trigonal K3U2NpO9 (P-3m1) by HSE06 hybrid DFT → calculated band gap 3.10 eV
cubic EuPo (Fm-3m) by HSE06 hybrid DFT → calculated band gap 0.85 eV
tetragonal HgCd(SCN)4 (I-4) by HSE06 hybrid DFT → calculated band gap 3.60 eV [measured: band gap = 3.27 eV]
monoclinic CsSbSe2 (P2_1/c) by r2SCAN+rVV10 → calculated band gap 1.54 eV